Compound, Symmetry, System, expt., Functional, Remark, Ionization potential [eV]
Mg3SSe2, P-3m1, "(10-10) surface, 6.6 Å film", -, DFT (LDA), -, 4.4
CdMgTe2, No. 160, "(11-20)-oriented surface, 11.6-Å-thick slab", -, DFT (PBE), -, 5.5
GaInSe2, No. 160, "ultrathin sheet, 1L nanosheet", -, PBEsol+D3(BJ), doubtful, 5.8
InAlPSb, R3m, "(11-20) surface, 6.4 Å film", -, DFT (PBEsol), -, 5.1
ZrHfO4, No. 59, "(010)-oriented surface, 7.1-Å-thick slab", -, DFT (PBEsol), -, 5.8
GeSSe, No. 156, "ultrathin sheet, 1L nanosheet", -, PBE+D3(BJ), doubtful, 5.6
AlGaInAs3, No. 156, "(11-20)-oriented surface, 6.2-Å-thick slab", -, DFT (PBE), -, 5.1
GeSc2Se2Te2, Imm2, "(010) surface, 8.5 Å film", -, PW91, -, 4.8
nadorite (PbSbO2Cl), -, "(100)-oriented surface, 5.7-Å-thick slab", -, r2SCAN+rVV10, -, 6.5
Si2N2O, No. 36, "(010)-oriented surface, 11.0-Å-thick slab", -, DFT (LDA), -, 6.9
AlBN2, Cm, "(010) surface, 6.7 Å film", -, DFT (PBEsol), -, 5.0
NiCsCl3, No. 194, "(11-20)-oriented surface, 14.2-Å-thick slab", -, DFT (PBEsol), -, 5.3
SiGe, Cm, "(010) surface, 7.9 Å film, hydrogen-capped", -, BLYP, -, 4.5
NbBiSn2O6, No. 146, "ultrathin sheet, 1L nanosheet", -, HSE06@PBE, -, 6.1
3R-MoSe2, No. 160, "ultrathin sheet, 3-layer", -, rev-vdW-DF2, doubtful, 5.3
ZrLa2BaO6, No. 14, "(001)-oriented surface, 9.0-Å-thick slab", -, DFT (PBE), -, 4.0
ilmenite-type SnMgO3, No. 148, "(11-20)-oriented surface, 7.9-Å-thick slab", -, DFT (LDA), -, 7.1
GaSBr, No. 59, "ultrathin sheet, 2-layer", -, rev-vdW-DF2, -, 6.6
MgZnSe2, R3m, "(11-20) surface, 4.1 Å film", -, DFT (LDA), -, 6.3
Ga2AlAs3, -, "(11-20) film, about 8 Å thick ({110} on the underlying cubic axes), with Sb for the outermost As", -, DFT (PBEsol), -, 4.5
In4AlN2Sb3, R3m, "(11-20) surface, 4.1 Å film", -, DFT (PBE), -, 5.0
rutile GeO2, P42/mnm, "(100) surface, 11.1 Å film", -, PBE+D3(BJ), -, 8.3
TiWO4, No. 31, "(100)-oriented surface, 5.7-Å-thick slab", -, DFT (PBEsol), -, 4.2
Cd2ZnS2Se, Imm2, "(010) surface, 6.1 Å film", -, DFT (PBEsol), -, 5.5
rutile TiO2, P42/mnm, "(100) surface, 6.9 Å film", TiO2 (P42/mnm): ionisation energy 8.2 eV ((110) face), DFT (LDA), -, 8.0
AlCuNCl, No. 156, "(11-20)-oriented surface, 4.9-Å-thick slab", -, PBE+D3, -, 4.9
Pb2TeS, No. 123, "(110)-oriented surface, 12.6-Å-thick slab", -, HSE06@PBE, -, 4.8
AlGa2As2Sb, No. 119, "(100)-oriented surface, 4.2-Å-thick slab", -, MS2, -, 5.1
Mo2W2S7Se, No. 6, "ultrathin sheet, 2-layer", -, DFT (r2SCAN), doubtful, 5.2
GeSi3H, -, ultrathin sheet, -, DFT (PBE), -, 4.5
Cd2SeTe, No. 156, "(11-20)-oriented surface, 9.1-Å-thick slab", -, DFT (PBE), -, 5.6
Sb2Te3, No. 62, "ultrathin sheet, 2-layer", -, PBE+D3(BJ), -, 4.6